First-principles data

PBEsol gives scheelite-type LuVO4 [I41/a, no. 88] (under biaxial strain of +2.4% in the (110) plane, other dimensions fixed) (remark: without LO-TO splitting) a highest Γ-point phonon frequency of 806 1/cm. When unstrained LuVO4 (I41/a) is measured, the highest zone-centre phonon is 830 cm⁻¹ (Raman). r2SCAN predicts that orthorhombic Mo2WSi6 [C222, no. 21] (remark: without LO-TO splitting) has a highest Γ-point phonon frequency of 423 1/cm. PET-OMAD-S (machine-learned potential) predicts that BaPbS2 [Pm] (remark: without LO-TO splitting) has a highest Γ-point phonon frequency of 198 1/cm. MACE-MPA-0 (machine-learned potential) gives BaZrSe3 [Cmmm] (on the lattice of BaZrS3) (remark: without LO-TO splitting) a highest Γ-point phonon frequency of 265 1/cm.